Computed values

The (010) surface of sodium plumbite (P212121) (10.1 Å thick film) was studied in DFT (PBEsol), where its E_vac − E_CBM equals 1.8 eV. Within MACE-MPA-0 (machine-learned potential), NaLi5MnCl8 (Immm) is found to have a formation energy per atom of -1.8 eV/atom. Within PBE+D3(BJ), a freestanding sheet of HfSeTe (P3m1) (1L) is found to have a formation energy per atom of -1.0 eV/atom. Within DFT (PBEsol), ordered K2Se0.5Te0.5 (R-3m) is found to have an arithmetic mean of the Voigt and Reuss shear moduli of 7.65 GPa, a polycrystalline Young's modulus (Hill) of 19.81 GPa, an elastic constant C11 of 25.67 GPa, an elastic constant C12 of 11.15 GPa and an elastic constant C13 of 11.33 GPa. Within DFT (r2SCAN), pyrite-type palladium diarsenide is found to have a density of states within about 0.4 eV of the Fermi energy of 0.214 states/eV per atom. Within rVV10, a freestanding sheet of GeCr2SiTe6 (R3) (1L) is found to have an energy of cleavage of 0.4 J/m². Within DFT (LDA), a freestanding sheet of MoSeTe (P-3m1) (thickness of 3 layers) (remark: doubtful) is found to have an E_vac − E_CBM of 4.6 eV. A sheet of Hf3Se5S was studied in DFT (r2SCAN), where its E_vac − E_CBM equals 5.0 eV. Within rigid-ion Morse (force field), Ti3SrBa2O9 (P3m1) (remark: doubtful) is found to have an arithmetic mean of the Voigt and Reuss shear moduli of 89.50 GPa, a polycrystalline Young's modulus (Hill) of 227.3 GPa, a largest normal-mode wavenumber at the simulation cell's Brillouin-zone center of 759.9 1/cm, a mixing energy relative to BaTiO3 and SrTiO3 in the R3m structure of 3.330 meV per atom, a ν (Hill average) of 0.270 and a polycrystalline longitudinal sound velocity of 7.043 km/s. Within DFT (PBE), GaIn5As6 (Cm) is found to have a formation energy per atom of -0.3 eV/atom. Mg7SiN6 (Ibam) was studied in BLYP (remark: doubtful: it includes the strain energy of another functional's geometry), where its formation energy per atom equals -1.1 eV/atom. Within PBE+D3(BJ), the neutral V_{O} defect (site 3 of 4) in Cu3CdO4 (P3m1) (32-site supercell, all Δμ = 0 relative to the elemental phases) (remark: doubtful: it includes the strain energy of another functional's geometry) is found to have an energy of formation of 1.2 eV. Within DFT (r2SCAN), the neutral V_{As} defect (next to 1 Al and 3 Ga) in Al2GaAs3 (P3m1) (24-site supercell, all Δμ = 0 relative to the elemental phases) (remark: doubtful: it includes the strain energy of another functional's geometry) is found to have an energy of formation of 3.7 eV. P substituting for Si (site 3 of 4) in SnSi4C5 (R3m) (1 in 16) was studied in DFT (PBEsol) (remark: doubtful), where its total spin moment per cell equals 0.091 μB and its largest on-site spin moment equals 0.001 μB. Within DFT (PBEsol), a neutral Al-on-As antisite in Al3PAs2 (I-4m2) (30-atom cell) is found to have a total spin moment per cell of 2 μB and a largest on-site spin moment of 0.192 μB. The neutral H_{i} defect in ordered Ge0.625Si0.375 (P3m1) (Ge-rich limit, 32-atom supercell) was studied in DFT (PBE) (remark: doubtful: it includes the strain energy of another functional's geometry), where its energy of formation equals 1.6 eV. Sc6Ga2BAl3N12 (P31m) was studied in SevenNet-0 (machine-learned potential), where its shear sound speed (polycrystalline) equals 3.828 km/s and its elastic-constant Debye temperature TD equals 555.2 K. A (001)-cut slab of Al2Si2O7 (approximately 9 Å thick, indexed in the ordered unit cell, with Ga on the outermost Al sites) was studied in hybrid DFT (HSE06), where its theoretical band gap equals 5.8 eV. Within DFT (r2SCAN), the neutral P_{i} defect in indium triphosphide (R-3m) (In-rich limit, 32-atom supercell) (remark: doubtful: it includes the strain energy of another functional's geometry) is found to have an energy of formation of 2.4 eV. Within DFT (PBEsol), the Pb_{Mo} defect in Ru7Mo (Cmm2) (1/4 substitution) is found to have an energy of substitution of 2.1 eV. WMoS4 (P-6m2) (under +3% of biaxial strain in the (0001) plane) was studied in PBE+D3(BJ), where its theoretical max. energy gap near EF equals 0.428 eV and its theoretical E_LUMO − E_HOMO equals 0.428 eV. Experiment gives unstrained WMoS4 (alloy, P63/mmc) a band gap of 1.4 eV (photoluminescence at ambient conditions). The (10-10) surface of ordered Ge0.75Si0.25 (P63mc) (slab thickness 13.9 Å, H-passivated) was studied in DFT (r2SCAN), where its theoretical smallest direct gap equals 0.860 eV. Within DFT (PBE), the (11-20) surface of AgCd (P-6m2) (10.5 Å film) (remark: doubtful: it includes the strain energy of another functional's geometry) is found to have a surface formation energy of 0.6 J/m². Within DFT (LDA), the (11-20) surface of TaSi2C3 (P3m1) (9.5 Å thick film) (remark: doubtful: it includes the strain energy of another functional's geometry) is found to have a surface formation energy of 2.5 J/m².